DFT results

Calculations on a neutral C vacancy (next to 1 Nb and 5 Ta) in Ta3NbC4 (Cmmm) (32-atom cell) with DFT (PBE) yield an average DOS within approximately ±0.4 eV of the Fermi level of 0.334 states/eV per atom.
Calculations on ordered ZnS<sub>0.75</sub>Te<sub>0.25</sub>(11-20) surface (P3m1, #156) (film 5.9 angstroms in thickness) with r2SCAN meta-GGA yield an E<sub>vac</sub> − E<sub>VBM</sub> of 5.90 eV.
Calculations on La<sub>3</sub>Si<sub>3</sub>Sb (P-6m2, #187) with DFT-LDA yield a lattice parameter a of 4.622 Å and a c of 9.901 Å.
Calculations on Cd substituting for Ga in Ag2GaAlSe4 (I-4) (1 in 4) with SevenNet-0 (machine-learned potential) yield a substitution energy E<sub>sub</sub> of 0.51 eV.
With r2SCAN meta-GGA, we obtain for a neutral Sn vacancy (site 1 of 2) in Cu2Cd3Sn3O8 (C2) (32-atom cell, from the pure elements) an E<sub>form</sub> of 0.91 eV.
Calculations on ordered MgSi<sub>0.5</sub>Ge<sub>0.5</sub>N<sub>2</sub> (Pc, #7) with DFT (PBEsol) yield an average electron effective mass of 0.30 m₀.
Measurements on Si0.5Ge0.5 (alloy, amorphous) find an optical gap of 1.43 eV (film, hydrogenated a-Si,Ge:H, about 50 at.% Ge, magnetron sputtered, Tauc plot). With LAK, we obtain for zincblende Si<sub>0.5</sub>Ge<sub>0.5</sub>(110) surface (F-43m, #216) (15.7-Å-thick slab passivated with hydrogen) a calculated band-gap energy of 1.45 eV.
Calculations on hafnium substituting for titanium in Zr<sub>3</sub>Ti<sub>2</sub>Si<sub>3</sub> (P6<sub>3</sub>/mcm, #193) (25% Hf substitution) with SCAN yield an average DOS within approximately ±0.4 eV of the Fermi level of 0.534 states/eV per atom.
Calculations on fluorite-type SrF<sub>2</sub>(111) surface (film 10.2 angstroms in thickness) with HSE06@PBE yield an E<sub>vac</sub> − E<sub>CBM</sub> of 1.16 eV.
With WC, we obtain for Al(111) surface (film 13.8 angstroms in thickness) an average DOS within approximately ±0.2 eV of the Fermi level of 0.436 states/eV per atom.
Calculations on SmY (P-6m2, #187) with r2SCAN meta-GGA (remark: doubtful) yield an average DOS within approximately ±0.4 eV of the Fermi level of 1.674 states/eV per atom and a near-E<sub>F</sub> spin polarization of 1.10 %.
With MACE-MPA-0 (machine-learned potential), we obtain for oxygen substituting for nitrogen in In<sub>3</sub>NPAs (P3m1, #156) (site fraction 1/4) a substitution energy E<sub>sub</sub> of -3.16 eV.
Calculations on Hg<sub>2</sub>MgSeTe<sub>2</sub>(100) surface (I-4m2, #119) (film 6.9 angstroms in thickness) with PBEsol+D3(BJ) (remark: doubtful: it includes the strain energy of another functional's geometry) yield a surface energy σ of 0.43 J/m^2.
In the lab, SrHfO3 (Pnma) shows a band gap of 6.1 eV (film, spectroscopic ellipsometry). Calculations on orthorhombic SrHfO<sub>3</sub> (Pnma, #62) with r2SCAN meta-GGA yield a calculated band-gap energy of 4.82 eV.
When GaTe0.5Se0.5 (alloy, monoclinic, C2/m) is measured, the band gap is 1.8 eV (nanostructure, photoluminescence). Calculations on a sheet of Ga2TeSe (P63mc) (4 layers) with r²SCAN+D3(BJ) yield a calculated smallest valence-to-conduction band gap at the same k-point of 0.717 eV.
With optB88-vdW, we obtain for ReWMo<sub>2</sub>P<sub>4</sub>I<sub>4</sub> (Pm, #6) an average DOS within approximately ±0.4 eV of the Fermi level of 0.584 states/eV per atom.